Simulation summary

Crystal  Symmetry  System  Method  Remark  Result  experiment
(110) CsCl-type AuMg surface  -  16.1 Å thick  PBEsol  -  N(E) within ~0.2 eV of EF 0.321 states/eV per atom  -
BP  -  (110) film, about 8 Å thick, with N for the outermost P  LDA  -  theoretical energy band gap 0.4 eV  -
MnPS2Se  -  free-standing 2D crystal  PBEsol  not the ground state  net magnetic moment μ 0.9 μ_B/atom  -
tetragonal Ge2LaMn2  No. 139  -  PBEsol  -  unit cell dimension a 4.001 Å; lattice constant c 10.91 Å  a = 4.204, c = 10.996 Å
cubic FH3Na4  No. 221  -  PET-MAD-S 1.6 (machine-learned potential)  -  polycrystalline transverse sound velocity 3.687 km s⁻¹; θD from the mean sound velocity 512.9 K  -
(11-20) trigonal ordered Ga0.5Al0.5P0.5Sb0.5 surface  No. 156  4.1 Å thick  PBEsol  -  electron affinity 3.9 eV  -
Ba2BiSbO4Cl2  Amm2  neutral Cl vacancy (21-fold site), 30-atom cell  PBE  -  theoretical widest band gap in the vicinity of the Fermi level 2.346 eV; theoretical gap between the highest occupied and lowest unoccupied levels 0.284 eV  -
monoclinic AsBiMg3  No. 6  -  PET-MAD-S 1.6 (machine-learned potential)  -  mean atomic volume 27 Å3/atom  -
monoclinic LiO2Y  No. 14  neutral missing O atom (VO) (4-fold site), supercell size: 32 atoms  PBE0@PBE  -  theoretical widest band gap in the vicinity of the Fermi level 3.554 eV; theoretical gap between the highest occupied and lowest unoccupied levels 2.710 eV  -
rhombohedral B2MgO6Ti  No. 148  In atom occupying a Mg lattice site (InMg), 1 out of 4  LAK  -  total spin magnetic moment of the cell 1 μ_B; largest atomic spin magnetic moment 0.303 μ_B  -
YScAl2N4  Pmm2  -  PBEsol  -  E_f -1.5 eV/atom  -
cubic AlSb  -  neutral missing Sb atom (VSb), supercell size: 32 atoms, chemical potential limit: Sb-rich  PBE  -  defect formation energy 3.7 eV  -
(100) orthorhombic Ag3Sb surface  No. 59  4.9 Å thick  PBE  -  mean NN distance 2.961 Å; slab thickness between the outermost nuclei 2.490 Å; shortest interatomic distance 2.936 Å  -
In2Al3As4Sb  Cm  Te substituting for As (site 4 of 4), 1 in 12  vdW-DF-cx  doubtful: it includes the strain energy of another functional's geometry  substitutional energy 0.8 eV  -
Ni6GaSn  P-6m2  neutral Ni vacancy (site 2 of 2), 24-atom cell, from the pure elements  MACE-MPA-0 (machine-learned potential)  -  defect formation energy 0.9 eV  -
tetragonal BiNaSSe  No. 109  -  HSE06@PBE  doubtful: the k-points may have missed a band edge, or a crossing of bands  theoretical energy band gap 0.9 eV  -
monoclinic NiP2  C2/c  (001) surface, 14.5 Å film  r2SCAN  -  work function Φ 5.1 eV  -
(11-20) rhombohedral Al3As3BiGa surface  No. 160  4.1 Å thick  PBEsol  -  surface energy γ 0.5 J/m^2  -
trigonal Ge6Si5Sn  No. 156  B atom occupying a Si lattice site (BSi) (site 2 of 5), 1 out of 20  PBEsol  -  unit cell dimension a 3.963 Å; lattice constant c 19.50 Å; avg. dopant–NN distance (4 neighbors) 2.165 Å; ΔV/V (per-atom volumes) -1.658 %  -
tetragonal AuZr2  No. 139  Ga atom occupying an Au lattice site (GaAu), 1 out of 9  r2SCAN  -  N(E) within ~0.4 eV of EF 0.642 states/eV per atom  -
orthorhombic AuK3Si4  No. 59  -  PBEsol  -  theoretical energy band gap 0.7 eV  -
rocksalt SrTe  No. 225  I atom occupying a Te lattice site (ITe), 1 out of 16  PET-OMat-S (machine-learned potential)  -  substitutional energy 0.5 eV  -
trigonal ordered In0.5Ga0.5Se  No. 156  Fe atom occupying a Ga lattice site (FeGa) (site 1 of 2), 1 out of 8  TASK  -  total spin magnetic moment of the cell 5 μ_B; largest atomic spin magnetic moment 3.726 μ_B  -
triclinic HgS3Sb  No. 2  free-standing 2D crystal, 2L  PBE+D3(BJ)  -  electron affinity 5.1 eV  -